Calculated properties

Formula, Symmetry, Case, Functional, Remark, Result, experiment
6H-SiC, P63mc, +1% biaxial strain in the (10-10) plane, GGA-PBEsol, without LO-TO splitting, highest optical phonon frequency at Γ 912 cm-1, "unstrained SiC (3-layer polytype, F-43m): highest zone-centre phonon = 795 cm⁻¹ (Raman)"
NaCu2PSe4, I-42m, -, WC, -, volume 22.1 Å³/atom, -
Sc2VC2 (scandium vanadium carbide), C2/c, -, optB88-vdW, -, DOS near E_F (about ±0.2 eV) 0.550 states/eV per atom, -
K3YNb2O8, P-3m1, -, r²SCAN+D3(BJ)-ATM, -, volume 17.3 Å³/atom, -
ZnLaNi2As2 (zinc lanthanum nickel arsenide), P-3m1, at the lattice parameters of MgLaNi2As2, GGA-PBEsol, -, calculated electronic band gap 0.00 eV, -
Pd4S3O, I-42m, -, GGA-PBEsol, -, volume 16.6 Å³/atom, -
SrAu2SiS3Se, P1, -, GGA-PBEsol, -, volume 23.4 Å³/atom, -
TaMo6, R-3m, +2% biaxial strain in the (0001) plane, r²SCAN+SOC, -, volume 16.3 Å³/atom, -